We ran HSE06@PBE on SiSeS (Ima2, no. 46) and found that its theoretical bandgap is 2.93 eV.

We ran DFT (r2SCAN) on ordered Sb2Se0.5Te2.5 (C2/m, no. 12) and found that its theoretical bandgap is 0.26 eV.

When In2GaPAs2 (Cm, no. 8) is calculated with PBE0@PBE, the theoretical bandgap is 1.47 eV.

We ran DFT (PBE) on gallium orthoniobate (0 1 0) (Cmmm, no. 65) (10.0 Å slab) and found that its theoretical bandgap is 1.66 eV.

We ran GW (G0W0 from PBE) on ordered SnS0.25Se1.75 (C2, no. 5) and found that its theoretical bandgap is 2.26 eV.

When the (101) surface of Bi2O2Te (I4/mmm) (11.4 Å film) is calculated with DFT (PBEsol), the theoretical bandgap is 0.56 eV.

We ran HSE06@PBE on a sheet of Hg3AsSe4I (P63mc) (2 layers) and found that its theoretical bandgap is 2.05 eV. In the lab, Hg3AsSe4I (P63mc) shows an optical gap of 2.13 eV (taken as an indirect gap, at an unstated temperature, from a Tauc plot of absorption, on a single crystal).

We ran DFT (r2SCAN) on ordered Si0.5Ge0.5C (P-4m2, no. 115) and found that its theoretical bandgap is 1.76 eV.